Q: What does DFT-PBE give for GaSb (remark: without LO-TO splitting)?
A: The maximum zone-center phonon frequency (no LO-TO splitting) is 210 cm-1.
In experiments on it, the highest zone-centre phonon is 226 cm⁻¹ (by Raman scattering, on a bulk sample).

Q: What does DFT-PBE give for Rb2FeZn4Sb4 [Cmcm]?
A: The a-axis length is 12.76 Å, the lattice parameter b is 7.289 Å and the lattice parameter c is 12.67 Å.

Q: What does MACE-MPA-0 (machine-learned potential) give for ordered GeS0.5Te0.5 [Cm]?
A: The atomic volume is 24.8 Å^3/atom.

Task: estimate the DFT (LDA) result for LaY [P-6m2] (at p = 8 GPa).
Answer: a-axis length 3.352 Å, lattice parameter c 5.471 Å, density ρ 7.108 g/cc, mean nearest-neighbour distance 3.351 Å, minimum distance from Y to its nearest neighbors 3.351 Å and maximum first-shell bond length around yttrium 3.352 Å

Task: estimate the DFT (LDA) result for NbTiSi4 [Amm2] (in the HfTiSi4 lattice).
Answer: DOS within ~0.2 eV of EF 0.440 states/eV per atom

Q: What does DFT-PBEsol give for ordered AlAs0.2Sb0.8 [R3m] (under biaxial strain of +2% in the (0001) plane)?
A: The atomic volume is 28.8 Å^3/atom.

Q: What does PET-OMat-S (machine-learned potential) give for CuCoAl2 [I4/mmm]?
A: The minimum optical phonon frequency ω_min at the Γ point (imaginary modes negative) is 130.5 cm-1.

Q: What does DFT-PBE give for Ta2Co3Sb4 [P63/mmc]?
A: The maximum spin magnetic moment on a single atom is 1.560 Bohr magnetons.

Q: What does PBE+D3(BJ) give for VBrCl [Cm] (at 1 GPa)?
A: The atomic volume is 21.4 Å^3/atom.

Task: estimate the DFT-r2SCAN result for ordered Ta0.5Nb0.5WMo [Amm2] (+2% uniaxial deformation along [010]).
Answer: DOS within ~0.2 eV of EF 0.466 states/eV per atom

Task: estimate the DFT-PBEsol result for Ce2MnN2Cl2 [I4/mmm].
Answer: DOS within ~0.2 eV of EF 1.469 states/eV per atom, degree of spin polarisation around EF 59.25 % and maximum spin magnetic moment on a single atom 0.492 Bohr magnetons

Q: What does DFT-PBEsol give for VAlO3 [R32] (+3% uniaxial deformation along [11-20])?
A: The net magnetic moment μ is 0.40 Bohr magnetons per atom.